Simulation summary

| Formula | Symmetry | System | Theory | Cell volume per atom [Å³ per atom] | experiment |
|---|---|---|---|---|---|
| CoIn2 | Fddd | +1.5% uniaxial strain along [001] | MACE-MPA-0 (machine-learned potential) | 18.6 | unstrained CoIn2 (Fddd): volume 18.46 Å³/atom (diffraction) |
| TaMo₂W₃Al₂ | No. 5 | (001) biaxial strain, ε = -1% | EAM (force field) | 16.6 | - |
| MnCr₅ | No. 65 | - | r2SCAN | 11.1 | - |
| ε-Ag3Sn | Pmmn | - | r2SCAN | 18.8 | volume 18.49 Å³/atom (diffraction) |
| Ta₃Sb₂ | No. 166 | - | MACE-MPA-0 (machine-learned potential) | 20.6 | - |
| Pt₇Al | No. 225 | - | PET-OMAD-S (machine-learned potential) | 14.8 | - |
| ordered TaSb₀.₅As₀.₂₅P₀.₂₅ | No. 164 | - | HSE06 | 19.2 | - |
| HgZn3S4 | R3m | - | PET-OMat-S (machine-learned potential) | 21.7 | - |